Computed values

[r²SCAN+D3(BJ)] B1 CdO: density ρ = 8.181 g cm⁻³, average nearest-neighbor distance = 2.353 Å, lattice constant a = 4.706 Å, mean Cd–neighbor distance (2 nearest neighbors) = 2.353 Å [measured: density 8.15 g/cm³ (293 K, crystalline), a = 4.695 Å (rock salt, X-ray diffraction)]
[r²SCAN+rVV10] MoPt2S5Te in Cm, #8: density ρ = 6.795 g cm⁻³, average nearest-neighbor distance = 2.373 Å, lattice constant a = 5.992 Å, cell length b = 10.72 Å, unit cell dimension c = 6.161 Å, angle β between the conventional lattice vectors a and c = 107.1 °
[r2SCAN meta-GGA] Y3Cu2AgAl3 in P-6, #174: density ρ = 5.438 g cm⁻³, average nearest-neighbor distance = 2.753 Å, lattice constant a = 7.138 Å, unit cell dimension c = 4.033 Å, mean Ag–neighbor distance (9 nearest neighbors) = 2.944 Å, mean Cu–neighbor distance (9 nearest neighbors) = 2.792 Å
[r²SCAN+D3(BJ)] SiGe3S4 in Cm, #8: density ρ = 3.308 g cm⁻³, average nearest-neighbor distance = 2.199 Å, lattice constant a = 6.795 Å, cell length b = 8.168 Å, unit cell dimension c = 6.979 Å, angle β between the conventional lattice vectors a and c = 104.1 °
[r2SCAN meta-GGA] AgRa2ReS6 in Fm-3m, #225: density ρ = 6.444 g cm⁻³, average nearest-neighbor distance = 2.609 Å, lattice constant a = 9.890 Å, mean nearest-neighbor distance dNN(S) = 2.358 Å
[r2SCAN meta-GGA] BaSr2AlO in P4/mmm, #123: density ρ = 4.037 g cm⁻³, average nearest-neighbor distance = 2.828 Å, lattice constant a = 5.165 Å, unit cell dimension c = 5.482 Å, mean Ba–neighbor distance (2 nearest neighbors) = 2.741 Å, mean Sr–neighbor distance (2 nearest neighbors) = 2.583 Å
[HSE06 hybrid DFT] Sc2LiAgSe4 in Ima2: density ρ = 5.037 g cm⁻³, average nearest-neighbor distance = 2.614 Å, lattice constant a = 9.302 Å, cell length b = 9.281 Å, unit cell dimension c = 7.951 Å, mean Ag–neighbor distance (4 nearest neighbors) = 2.655 Å
[r2SCAN meta-GGA] Cr3Si-type V3Ni: density ρ = 7.051 g cm⁻³, average nearest-neighbor distance = 2.386 Å, lattice constant a = 4.636 Å, mean V–neighbor distance (14 nearest neighbors) = 2.694 Å [measured: a = 4.71 Å (A15)]